## rhombohedral B5P3Sb2 (R3m)
PET-OMat-S (machine-learned potential) results
formation energy: 0.06 eV per atom

## monoclinic Na3F2Cl (C2/m)
GGA-PBE results
remark: doubtful
hole mass (harmonic mean over directions): 4.809 m_e

## Ca3AsCl3 (Pm-3m)
PBE0@PBE results
calculated band gap: 3.54 eV

## monoclinic Na6SiWO8 (P2), (100) in-plane biaxial strain of +1%
r²SCAN0 results
calculated band gap: 5.57 eV

## rhombohedral Ti3AlO6 (R3), fixed Ti3GaO6 cell
GGA-PBE results
net magnetic moment: 0.15 μB per atom

## trigonal KMgYH6 (P3m1)
GGA-PBEsol results
volume: 10.4 Å³ per atom

## GeSi2N4 (Cc), -0.8% uniaxial strain along [100]
GGA-PBE results
lattice constant a: 6.525 Å
lattice constant b: 9.419 Å
lattice constant c: 5.716 Å
density: 4.249 g/cm³
mean distance to the nearest neighbour: 1.760 Å
shortest distance from Si to its first shell of neighbours: 1.726 Å

## cubic HfSc3N4 (Pm-3m)
rSCAN results
density of states within about 0.2 eV of the Fermi level: 0.140 states/eV per atom

## trigonal GeSSe (P3m1), +0.5% uniaxial deformation along [1-100]
PBE+D3 results
remark: doubtful: so small a gap may close between the k-points
calculated band gap: 0.04 eV

## rock salt InSb (Fm-3m)
GGA-PBEsol results
volume: 27.2 Å³ per atom
measured: InSb (F-43m): volume = 33.98 Å³/atom (diffraction)

## tetragonal CdAs2 (I4122), (001) in-plane biaxial strain of -1%
B3LYP results
calculated band gap: 1.20 eV
measured: unstrained CdAs2 (I4122): band gap = 1.0 eV (approximate value, crystalline)

## LiF, +1.6% strain along the [001] axis, no transverse cell relaxation
LDA results
energy relative to the unstrained cell: 0.430 meV/atom
uniaxial stress, positive in tension: 2.373 GPa

## InGa5N6 (Cm)
revPBE results
remark: doubtful: it includes the strain energy of another functional's geometry
formation energy: -0.20 eV per atom

## cubic PtMg2 (Fm-3m)
GGA-PBEsol results
bulk modulus: 75 GPa

## orthorhombic Hf2TaTiO8 (Pmm2)
SevenNet-l3i5 (machine-learned potential) results
remark: without LO-TO splitting
highest zone-center phonon frequency: 692 cm⁻¹

## hexagonal V2WMoTe8 (P-6m2)
r²SCAN+rVV10 results
net magnetic moment: 0.17 μB per atom

## tetragonal ZrTa2N3 (I4/mmm)
MACE-MPA-0 (machine-learned potential) results
bulk modulus: 342 GPa

## ZnSiS3, nanosheet
r²SCAN results
remark: doubtful
work function: 5.32 eV

## Pb2SnTiO6 (Amm2)
RPBE results
remark: doubtful
hole mass (harmonic mean over directions): 0.716 m_e

## hexagonal FeTaP2I2 (P-6m2)
PBE+D3(BJ) results
volume: 20.7 Å³ per atom

## Ga3Al4NAs6 (R3m)
r²SCAN results
volume: 21.0 Å³ per atom

## trigonal HfZrSnS6 (P3m1), (0001) in-plane biaxial strain of +1%
LDA results
hole mass (harmonic mean over directions): 0.639 m_e

## rhombohedral BiSb3Te6 (R3m)
PBE+D3(BJ) results
lattice constant a: 4.300 Å
lattice constant c: 59.94 Å
density: 6.954 g/cm³
mean distance to the nearest neighbour: 3.049 Å
shortest distance from Sb to its first shell of neighbours: 3.009 Å
longest distance from Sb to its first shell of neighbours: 3.154 Å

## SiSn (Imm2)
HSE results
calculated band gap: 0.45 eV